W3Mo3Rh2 in P-4m2 by SOGGA -> average volume per atom 14.9 Å³/atom
delta-tungsten monocarbide, [0001] axis strained uniaxially by +1.6% by PBEsol -> average volume per atom 10.4 Å³/atom; vs measured: unstrained WC (P-6m2): volume 10.38 Å³/atom (diffraction)
Co₂CaSi₂ in I4/mmm, (001) biaxial strain, ε = -1.2% by PET-MAD-S 1.6 (machine-learned potential) -> average volume per atom 14.5 Å³/atom
rhombohedral AlBiO₃ by r²SCAN -> average volume per atom 11.1 Å³/atom
GaAl4P5 in I-4, -1.6% biaxial strain in the (001) plane by PET-OMAD-S+D3(BJ) (machine-learned potential) -> average volume per atom 19.6 Å³/atom
PbBi₃Zr₄La₄ in I4mm by r²SCAN -> average volume per atom 29.7 Å³/atom
Ga₂BaSe₂Te₂ in Cccm by r²SCAN -> average volume per atom 33.1 Å³/atom
rock-salt HfN in Fm-3m, +0.8% uniaxial strain along [111] by vdW-DF3-opt1 -> average volume per atom 11.5 Å³/atom; vs measured: unstrained HfN (Fm-3m): volume 11.53 Å³/atom (diffraction)
TlKH₂I₄ in I422 by vdW-DF2 -> average volume per atom 37.3 Å³/atom
magnesium sulphide (MgS) in F4̄3m by LAK -> average volume per atom 22.7 Å³/atom; vs measured: MgS (Fm-3m): volume 17.61 Å³/atom (diffraction)
GaTi in Cmcm by r²SCAN -> average volume per atom 15.9 Å³/atom
LiO2Cl in C2/c by PBEsol+D3 -> average volume per atom 11.3 Å³/atom; vs measured: LiO2Cl (P42/ncm): volume 14.35 Å³/atom (293 K, diffraction)
zinc telluride (ZnTe) in P6₄22 by PET-MAD-S 1.6 (machine-learned potential) -> average volume per atom 26.0 Å³/atom; vs measured: ZnTe (F-43m): volume 28.08 Å³/atom (diffraction)
YSAt in P2₁/m by r2SCAN+D3(BJ)+SOC -> average volume per atom 35.7 Å³/atom
BaGa2Te4 in P4/nbm by r²SCAN -> average volume per atom 35.8 Å³/atom
RhSi₂ in I4/mcm by PBEsol -> average volume per atom 13.9 Å³/atom
GaCuRhTi in F4̄3m, (111) biaxial strain, ε = +2.4% by r2SCAN+rVV10 -> average volume per atom 14.1 Å³/atom
CuRbO₂ in Cmcm by WC -> average volume per atom 19.5 Å³/atom; vs measured: volume 19.50 Å³/atom (diffraction)
post-perovskite magnesium metagermanate, (100) biaxial strain, ε = -0.5% by r²SCAN -> average volume per atom 9.0 Å³/atom; vs measured: unstrained MgGeO3 (C2/c): volume 10.88 Å³/atom (293 K, diffraction)
BiZn₄CsAs₂ in P4/mmm, at 2 gigapascals by r²SCAN -> average volume per atom 24.1 Å³/atom
AlCu3 in R-3m by HSE06 -> average volume per atom 12.5 Å³/atom
Pt₂LaSrSb₂ in P3̄m1 by OFR2 -> average volume per atom 25.8 Å³/atom
Zn3HgS4 in Cmmm by HSE06 -> average volume per atom 17.8 Å³/atom
LiCl₂ in P1̄ by r²SCAN (remark: doubtful) -> average volume per atom 23.7 Å³/atom